Calculated properties

We ran GW (G0W0@PBEsol) on orthorhombic MgZn₅S₆ (space group C222, no. 21) (uniaxially strained by -1% along [001]) and found that its lowest photon energy hν with α ≥ 10 μm⁻¹ is 4.760 eV, its optical reflectivity at a wavelength of 589 nm is 15.73 %, its refractive index at a wavelength of 589 nm is 2.314, its extinction coefficient at 589 nm is 0.000, its refractive index at a wavelength of 193 nm is 3.280 and its extinction coefficient at 193 nm is 0.885.
We ran HSE on Cs2TiF2I4 (space group C2/m) and found that its lowest photon energy hν with α ≥ 10 μm⁻¹ is 2.345 eV, its optical reflectivity at a wavelength of 589 nm is 14.53 %, its refractive index at a wavelength of 589 nm is 2.232, its extinction coefficient at 589 nm is 0.027, its refractive index at a wavelength of 193 nm is 1.921 and its extinction coefficient at 193 nm is 0.475.
We ran HSEsol on cubic Pb₃ZnSe₄ (space group P4̄3m, no. 215) and found that its lowest photon energy hν with α ≥ 10 μm⁻¹ is 2.054 eV, its optical reflectivity at a wavelength of 589 nm is 33.02 %, its refractive index at a wavelength of 589 nm is 3.597, its extinction coefficient at 589 nm is 0.593, its refractive index at a wavelength of 193 nm is 1.107 and its extinction coefficient at 193 nm is 1.749.
We ran HSE on triclinic YSeO₃F (space group P1̄, no. 2) and found that its lowest photon energy hν with α ≥ 10 μm⁻¹ is 5.979 eV, its optical reflectivity at a wavelength of 589 nm is 7.809 %, its refractive index at a wavelength of 589 nm is 1.776, its extinction coefficient at 589 nm is 0.000, its refractive index at a wavelength of 193 nm is 2.263 and its extinction coefficient at 193 nm is 0.388.
We ran r2SCAN+D3(BJ) on HfOI2 (space group R3m) (at 0.5 GPa) and found that its lowest photon energy hν with α ≥ 10 μm⁻¹ is 2.971 eV, its optical reflectivity at a wavelength of 589 nm is 23.94 %, its refractive index at a wavelength of 589 nm is 2.910, its extinction coefficient at 589 nm is 0.122, its refractive index at a wavelength of 193 nm is 2.112 and its extinction coefficient at 193 nm is 1.346.
We ran DD-RSH-CAM on CaTeF6 (space group C2/m) and found that its lowest photon energy hν with α ≥ 10 μm⁻¹ is 8.511 eV, its optical reflectivity at a wavelength of 589 nm is 3.075 %, its refractive index at a wavelength of 589 nm is 1.425, its extinction coefficient at 589 nm is 0.000, its refractive index at a wavelength of 193 nm is 1.563 and its extinction coefficient at 193 nm is 0.000.
We ran GGA-PBEsol on trigonal Ga₂Al₄P₅As (space group P3m1, no. 156) (biaxial ε_∥ = -3%, (0001) plane) and found that its lowest photon energy hν with α ≥ 10 μm⁻¹ is 2.928 eV, its optical reflectivity at a wavelength of 589 nm is 31.67 %, its refractive index at a wavelength of 589 nm is 3.574, its extinction coefficient at 589 nm is 0.026, its refractive index at a wavelength of 193 nm is 1.306 and its extinction coefficient at 193 nm is 2.808.
We ran HSE12s on rhombohedral Ti₂PtNiSi₂ (space group R3m, no. 160) and found that its lowest photon energy hν with α ≥ 10 μm⁻¹ is 1.830 eV, its optical reflectivity at a wavelength of 589 nm is 51.27 %, its refractive index at a wavelength of 589 nm is 5.696, its extinction coefficient at 589 nm is 1.387, its refractive index at a wavelength of 193 nm is 2.002 and its extinction coefficient at 193 nm is 2.159.
When 4H-ZnS (space group P63mc) is calculated with DD-PBE0, the lowest photon energy hν with α ≥ 10 μm⁻¹ is 4.652 eV, the optical reflectivity at a wavelength of 589 nm is 16.50 %, the refractive index at a wavelength of 589 nm is 2.368, the extinction coefficient at 589 nm is 0.000, the refractive index at a wavelength of 193 nm is 3.119 and the extinction coefficient at 193 nm is 1.304. In experiments on ZnS (cubic, F-43m), the refractive index is 2.3 (at 1060 nm, 298 K).
When Na2SnCl4I2 (space group I4/mmm) is calculated with HSE, the lowest photon energy hν with α ≥ 10 μm⁻¹ is 4.054 eV, the optical reflectivity at a wavelength of 589 nm is 9.601 %, the refractive index at a wavelength of 589 nm is 1.898, the extinction coefficient at 589 nm is 0.000, the refractive index at a wavelength of 193 nm is 2.910 and the extinction coefficient at 193 nm is 0.646.
We ran mBEEF on orthorhombic Fr₃KBrCl₃ (space group Amm2, no. 38) and found that its lowest photon energy hν with α ≥ 10 μm⁻¹ is 5.972 eV, its optical reflectivity at a wavelength of 589 nm is 5.351 %, its refractive index at a wavelength of 589 nm is 1.602, its extinction coefficient at 589 nm is 0.000, its refractive index at a wavelength of 193 nm is 1.926 and its extinction coefficient at 193 nm is 0.226.
When tetragonal LiYO₂ (space group P4/nmm, no. 129) (fixed LiBiO₂ cell) is calculated with rev-vdW-DF2, the lowest photon energy hν with α ≥ 10 μm⁻¹ is 4.677 eV, the optical reflectivity at a wavelength of 589 nm is 12.04 %, the refractive index at a wavelength of 589 nm is 2.063, the extinction coefficient at 589 nm is 0.011, the refractive index at a wavelength of 193 nm is 2.486 and the extinction coefficient at 193 nm is 0.980.
We ran r²SCAN on KBi2NbO6 (space group R3) and found that its lowest photon energy hν with α ≥ 10 μm⁻¹ is 3.567 eV, its optical reflectivity at a wavelength of 589 nm is 17.86 %, its refractive index at a wavelength of 589 nm is 2.464, its extinction coefficient at 589 nm is 0.000, its refractive index at a wavelength of 193 nm is 1.780 and its extinction coefficient at 193 nm is 1.599.
When ZnInAsSe (space group R3m) (+1.5% biaxial strain in the (0001) plane) is calculated with GGA-PBEsol, the lowest photon energy hν with α ≥ 10 μm⁻¹ is 1.795 eV, the optical reflectivity at a wavelength of 589 nm is 36.30 %, the refractive index at a wavelength of 589 nm is 3.867, the extinction coefficient at 589 nm is 0.772, the refractive index at a wavelength of 193 nm is 1.413 and the extinction coefficient at 193 nm is 2.319.
We ran HSE on cubic LiTiPtGa (space group F4̄3m, no. 216) (fixed LiZrPtGa cell) and found that its lowest photon energy hν with α ≥ 10 μm⁻¹ is 1.926 eV, its optical reflectivity at a wavelength of 589 nm is 58.74 %, its refractive index at a wavelength of 589 nm is 6.728, its extinction coefficient at 589 nm is 2.346, its refractive index at a wavelength of 193 nm is 1.211 and its extinction coefficient at 193 nm is 2.592.
We ran GGA-PBEsol on InSeO3F (space group P-1) (on the lattice of ScSeO3F) and found that its lowest photon energy hν with α ≥ 10 μm⁻¹ is 4.165 eV, its optical reflectivity at a wavelength of 589 nm is 11.11 %, its refractive index at a wavelength of 589 nm is 2.000, its extinction coefficient at 589 nm is 0.000, its refractive index at a wavelength of 193 nm is 1.873 and its extinction coefficient at 193 nm is 0.945.
When orthorhombic Ga₂Se₃ (space group Pnma, no. 62) (fixed Sb₂Se₃ cell) is calculated with rev-vdW-DF2, the lowest photon energy hν with α ≥ 10 μm⁻¹ is 1.751 eV, the optical reflectivity at a wavelength of 589 nm is 33.60 %, the refractive index at a wavelength of 589 nm is 3.568 and the extinction coefficient at 589 nm is 0.792. Measurements on unstrained Ga2Se3 (F-43m) find a refractive index of 2.7 (Wemple-DiDomenico fit to the index from reflectance below the gap).
When orthorhombic HfO₃ (space group Cmcm, no. 63) (biaxial ε_∥ = -0.5%, (010) plane) is calculated with HSE06+D3(BJ), the lowest photon energy hν with α ≥ 10 μm⁻¹ is 7.967 eV, the optical reflectivity at a wavelength of 589 nm is 9.627 %, the refractive index at a wavelength of 589 nm is 1.900, the extinction coefficient at 589 nm is 0.000, the refractive index at a wavelength of 193 nm is 2.182 and the extinction coefficient at 193 nm is 0.021.
When orthorhombic SeO₂ (space group Pmc2₁, no. 26) (biaxial ε_∥ = +1.5%, (100) plane) is calculated with HSE06+D3, the lowest photon energy hν with α ≥ 10 μm⁻¹ is 5.689 eV, the optical reflectivity at a wavelength of 589 nm is 9.526 %, the refractive index at a wavelength of 589 nm is 1.893, the extinction coefficient at 589 nm is 0.000, the refractive index at a wavelength of 193 nm is 2.357 and the extinction coefficient at 193 nm is 0.882. In the lab, unstrained SeO2 (P42/mbc) shows a refractive index of 1.76 (at 589 nm).
When 2H-WTe₂ (under an applied pressure of 3 GPa) is calculated with LAK, the lowest photon energy hν with α ≥ 10 μm⁻¹ is 1.546 eV, the optical reflectivity at a wavelength of 589 nm is 41.49 %, the refractive index at a wavelength of 589 nm is 4.332, the extinction coefficient at 589 nm is 1.089, the refractive index at a wavelength of 193 nm is 1.581 and the extinction coefficient at 193 nm is 2.371.
When tetragonal AgAlSe₂ (space group P4̄m2, no. 115) is calculated with r²SCAN, the lowest photon energy hν with α ≥ 10 μm⁻¹ is 3.260 eV, the optical reflectivity at a wavelength of 589 nm is 21.11 %, the refractive index at a wavelength of 589 nm is 2.693, the extinction coefficient at 589 nm is 0.129, the refractive index at a wavelength of 193 nm is 2.362 and the extinction coefficient at 193 nm is 1.843. When AgAlSe2 (chalcopyrite, I-42d) is measured, the refractive index is 2.47.
When alpha-SnSe (space group Pnma) (+2.4% shear strain between [100] and [010]) is calculated with rev-vdW-DF2, the lowest photon energy hν with α ≥ 10 μm⁻¹ is 1.265 eV, the optical reflectivity at a wavelength of 589 nm is 53.00 %, the refractive index at a wavelength of 589 nm is 4.929, the extinction coefficient at 589 nm is 2.607, the refractive index at a wavelength of 193 nm is 0.915 and the extinction coefficient at 193 nm is 1.845. In the lab, unstrained SnSe (Pnma) shows a refractive index of 3.8 (at 589 nm).
When hexagonal KAs₄N₃O₆ (space group P6/mmm, no. 191) is calculated with DD-r2SCANH, the lowest photon energy hν with α ≥ 10 μm⁻¹ is 6.121 eV, the optical reflectivity at a wavelength of 589 nm is 8.606 %, the refractive index at a wavelength of 589 nm is 1.830, the extinction coefficient at 589 nm is 0.000, the refractive index at a wavelength of 193 nm is 2.450 and the extinction coefficient at 193 nm is 0.645.
We ran DD-PBE0 on orthorhombic AgAlO₂ and found that its lowest photon energy hν with α ≥ 10 μm⁻¹ is 5.335 eV, its optical reflectivity at a wavelength of 589 nm is 8.683 %, its refractive index at a wavelength of 589 nm is 1.835, its extinction coefficient at 589 nm is 0.000, its refractive index at a wavelength of 193 nm is 2.097 and its extinction coefficient at 193 nm is 0.363.